Compound	Space group	Functional	Result	experimental value
Hf2 O12 Si3 Zr1	P1, No. 1	GGA-PBEsol	density 4.303 g/cm^3; average nearest-neighbor distance 1.714 Å; length of lattice vector a 5.585 Å; unit-cell edge length b 5.858 Å; c-axis lattice parameter 8.698 Å; mean nearest-neighbour (NN) distance of hafnium for a coordination number of 4 1.957 Å	-
Al3 Pb1	Pm-3m, No. 221	GGA-PBEsol	density 5.784 g/cm^3; average nearest-neighbor distance 3.081 Å; length of lattice vector a 4.357 Å; mean nearest-neighbour (NN) distance of lead for a coordination number of 12 3.081 Å; mean nearest-neighbour (NN) distance of aluminum for a coordination number of 12 3.081 Å	-
gamma-Ge3N4	Fd-3m, No. 227	GGA-PBEsol	density 6.528 g/cm^3; average nearest-neighbor distance 1.924 Å; length of lattice vector a 8.230 Å; mean nearest-neighbour (NN) distance of germanium for a coordination number of 4 1.961 Å	density 6.57 g/cm³ (γ, spinel), a = 8.213 Å (powder, X-ray diffraction)
ZnCdSnO4	Pmc21	GGA-PBEsol	density 7.203 g/cm^3; average nearest-neighbor distance 2.058 Å; length of lattice vector a 3.145 Å; unit-cell edge length b 5.292 Å; c-axis lattice parameter 9.986 Å; mean nearest-neighbour (NN) distance of cadmium for a coordination number of 6 2.353 Å	-
C3 Ge1	P-4m2, No. 115	GGA-PBE	density 5.178 g/cm^3; average nearest-neighbor distance 1.729 Å; mean nearest-neighbour (NN) distance of carbon for a coordination number of 4 1.749 Å; mean nearest-neighbour (NN) distance of germanium for a coordination number of 4 1.915 Å	-
Cd2Zn2Se3S	Fmm2	GGA-PBE	density 5.059 g/cm^3; average nearest-neighbor distance 2.477 Å; length of lattice vector a 8.277 Å; unit-cell edge length b 8.323 Å; c-axis lattice parameter 11.90 Å; mean nearest-neighbour (NN) distance of sulfur for a coordination number of 4 2.480 Å	-
Al4 As1 N1 P2	Pm, No. 6	GGA-PBE	density 2.904 g/cm^3; average nearest-neighbor distance 2.174 Å; length of lattice vector a 6.459 Å; unit-cell edge length b 3.735 Å; c-axis lattice parameter 6.491 Å; β (conventional cell) 109.1 degrees	-
Ge1 N8 Si4 Zr1	Pm, No. 6	GGA-PBEsol	density 3.907 g/cm^3; average nearest-neighbor distance 1.763 Å; length of lattice vector a 7.860 Å; unit-cell edge length b 3.010 Å; c-axis lattice parameter 7.891 Å; β (conventional cell) 117.9 degrees	-
N8 O6 Sc3 Si6 Y1	Cm, No. 8	GGA-PBEsol	density 3.747 g/cm^3; average nearest-neighbor distance 1.760 Å; length of lattice vector a 10.62 Å; unit-cell edge length b 10.52 Å; c-axis lattice parameter 4.765 Å; β (conventional cell) 91.07 degrees	-
Na2 Nb1 O6 Ta1	R3, No. 146	GGA-PBEsol	density 5.808 g/cm^3; average nearest-neighbor distance 2.020 Å; length of lattice vector a 5.492 Å; c-axis lattice parameter 13.65 Å; mean nearest-neighbour (NN) distance of niobium for a coordination number of 6 1.984 Å; mean nearest-neighbour (NN) distance of tantalum for a coordination number of 6 1.988 Å	-
C3 Ge3 Pb1 Si5	Cm, No. 8	r²SCAN	density 4.987 g/cm^3; average nearest-neighbor distance 2.061 Å; length of lattice vector a 15.98 Å; unit-cell edge length b 3.534 Å; c-axis lattice parameter 7.277 Å; β (conventional cell) 102.8 degrees	-
Mg4SiGe3N8	P1	GGA-PBE	density 3.998 g/cm^3; average nearest-neighbor distance 1.896 Å; length of lattice vector a 5.182 Å; unit-cell edge length b 5.500 Å; c-axis lattice parameter 6.634 Å; mean nearest-neighbour (NN) distance of germanium for a coordination number of 4 1.889 Å	-